Relaxed structures from a DFT study of InP (F-43m) with Y on 1.56% of the In sites (3.1×10²⁰ cm⁻³); periodic array of neutral dopants, at the undoped r2SCAN+rVV10 lattice

They can include metastable forms, forms that only their symmetry keeps from distorting, and reference structures, such as a clean host or a free molecule. Many lattices were held, and may come from another functional.

A doped cell (63 In, 64 P and 1 Y atoms), relaxed in r2SCAN on the undoped crystal's lattice:
128
Lattice="0 11.7714 11.7714 11.7714 0 11.7714 11.7714 11.7714 0" pbc="T T T"
Y 0 0 0
In 2.968 2.968 0.005
In 8.803 8.803 0.005
P 1.543 1.543 1.543
P 4.429 4.429 1.476
P 7.342 7.342 1.476
P 10.228 10.228 1.543
In 5.888 2.943 2.943
In 2.943 5.888 2.943
In 8.828 5.883 2.943
In 5.883 8.828 2.943
In 2.968 0.005 2.968
In 0.005 2.968 2.968
In 11.766 8.803 2.968
In 8.803 11.766 2.968
P 4.429 1.476 4.429
P 1.476 4.429 4.429
P 7.357 4.414 4.414
P 10.295 7.342 4.429
P 4.414 7.357 4.414
P 7.342 10.295 4.429
P 13.244 10.299 4.414
P 10.299 13.244 4.414
In 2.943 2.943 5.888
In 8.828 2.943 5.883
In 5.886 5.886 5.886
In 2.943 8.828 5.883
In 8.828 8.828 5.888
In 14.714 8.829 5.886
In 11.771 11.771 5.884
In 8.829 14.714 5.886
P 7.342 1.476 7.342
P 10.295 4.429 7.342
P 1.476 7.342 7.342
P 4.429 10.295 7.342
P 4.414 4.414 7.357
P 7.357 7.357 7.357
P 13.245 7.358 7.358
P 10.301 10.301 7.357
P 16.185 10.298 7.358
P 7.358 13.245 7.358
P 13.242 13.242 7.357
P 10.298 16.185 7.358
In 8.803 0.005 8.803
In 5.883 2.943 8.828
In 11.766 2.968 8.803
In 2.943 5.883 8.828
In 8.828 5.888 8.828
In 14.714 5.886 8.829
In 0.005 8.803 8.803
In 5.888 8.828 8.828
In 11.771 8.828 8.828
In 17.657 8.829 8.829
In 2.968 11.766 8.803
In 8.828 11.771 8.828
In 14.715 11.771 8.828
In 5.886 14.714 8.829
In 11.771 14.715 8.828
In 8.829 17.657 8.829
P 10.228 1.543 10.228
P 1.543 10.228 10.228
P 7.342 4.429 10.295
P 13.244 4.414 10.299
P 4.429 7.342 10.295
P 10.301 7.357 10.301
P 16.185 7.358 10.298
P 7.357 10.301 10.301
P 13.243 10.3 10.3
P 19.129 10.299 10.299
P 4.414 13.244 10.299
P 10.3 13.243 10.3
P 16.186 13.242 10.301
P 7.358 16.185 10.298
P 13.242 16.186 10.301
P 10.299 19.129 10.299
In 8.803 2.968 11.766
In 11.771 5.884 11.771
In 2.968 8.803 11.766
In 8.828 8.828 11.771
In 14.715 8.828 11.771
In 5.884 11.771 11.771
In 11.771 11.771 11.771
In 17.659 11.771 11.771
In 8.828 14.715 11.771
In 14.715 14.715 11.771
In 11.771 17.659 11.771
In 17.657 17.657 11.777
P 10.299 4.414 13.244
P 7.358 7.358 13.245
P 13.242 7.357 13.242
P 4.414 10.299 13.244
P 10.3 10.3 13.243
P 16.186 10.301 13.242
P 7.357 13.242 13.242
P 13.243 13.243 13.243
P 19.129 13.244 13.244
P 10.301 16.186 13.242
P 16.185 16.185 13.245
P 13.244 19.129 13.244
In 8.829 5.886 14.714
In 5.886 8.829 14.714
In 11.771 8.828 14.715
In 8.828 11.771 14.715
In 14.715 11.771 14.715
In 11.771 14.715 14.715
In 17.657 14.714 14.714
In 14.714 17.657 14.714
P 10.298 7.358 16.185
P 7.358 10.298 16.185
P 13.242 10.301 16.186
P 10.301 13.242 16.186
P 16.185 13.245 16.185
P 13.245 16.185 16.185
P 19.128 16.186 16.186
P 16.186 19.128 16.186
In 8.829 8.829 17.657
In 11.771 11.771 17.659
In 17.657 11.777 17.657
In 14.714 14.714 17.657
In 11.777 17.657 17.657
In 17.657 17.657 17.657
In 23.537 17.657 17.657
In 17.657 23.537 17.657
P 10.299 10.299 19.129
P 13.244 13.244 19.129
P 16.186 16.186 19.128
P 19.128 19.128 19.128
In 17.657 17.657 23.537
